## Cr₅Te (space group Cmmm, orthorhombic), P = 8 GPa
HSE06 results
remark: without LO-TO splitting
highest Γ-point phonon frequency: 350 1/cm

## K2MgSiS4 (space group I-42m)
HSE06 results
remark: without LO-TO splitting
highest Γ-point phonon frequency: 523 1/cm

## Zr₂As (space group I4/mmm, tetragonal), with the lattice vectors of Ti₂As
PBEsol results
remark: without LO-TO splitting
highest Γ-point phonon frequency: 344 1/cm

## ScHfRuCo (space group F4̄3m, cubic)
HSE06 results
remark: without LO-TO splitting
highest Γ-point phonon frequency: 263 1/cm

## Mo₂IrRh (space group P4/mmm, tetragonal), under biaxial strain of +0.8% in the (001) plane
HSE06 results
remark: without LO-TO splitting
highest Γ-point phonon frequency: 205 1/cm

## Sc₂SiGeS₆ (space group R3, rhombohedral), with the lattice vectors of Sc₂SiGeSe₆
rVV10 results
remark: without LO-TO splitting
highest Γ-point phonon frequency: 451 1/cm

## BaMn₂Bi₂ (space group I4/mmm, tetragonal), P = 1.5 GPa
PBEsol results
remark: without LO-TO splitting
highest Γ-point phonon frequency: 197 1/cm

## Al₃AsSb₂ (space group Imm2, orthorhombic), P = 1.5 GPa
r²SCAN results
remark: without LO-TO splitting
highest Γ-point phonon frequency: 357 1/cm

## ZrZnCoAl (space group F4̄3m, cubic)
vdW-DF2 results
remark: without LO-TO splitting
highest Γ-point phonon frequency: 232 1/cm

## YAg₂Ga₂ (space group I4/mmm, tetragonal)
PBEsol results
remark: without LO-TO splitting
highest Γ-point phonon frequency: 257 1/cm

## CdHgSeTe (space group R3m, rhombohedral), under biaxial strain of +3% in the (0001) plane
r²SCAN results
remark: without LO-TO splitting
highest Γ-point phonon frequency: 163 1/cm

## CdZn₃GeO₆ (space group R3m, rhombohedral), with the lattice vectors of CdZn₃SnO₆
r²SCAN results
remark: without LO-TO splitting
highest Γ-point phonon frequency: 560 1/cm

## α-Li₂O
PBEsol results
remark: without LO-TO splitting
highest Γ-point phonon frequency: 537 1/cm
measured: highest zone-centre phonon = 520 cm⁻¹ (antifluorite, powder, Raman spectroscopy)

## SiC (space group Imm2, orthorhombic), P = 5 GPa
GFN1-xTB (tight binding) results
remark: without LO-TO splitting
highest Γ-point phonon frequency: 855 1/cm
measured: SiC (3-layer polytype, F-43m) at ambient pressure: highest zone-centre phonon = 795 cm⁻¹ (Raman)

## AlInWO₆ (space group P312, trigonal), under biaxial strain of -2% in the (101̄0) plane
r²SCAN results
remark: without LO-TO splitting
highest Γ-point phonon frequency: 877 1/cm

## KOsF₆ (space group R3̄, rhombohedral)
r²SCAN results
remark: without LO-TO splitting
highest Γ-point phonon frequency: 679 1/cm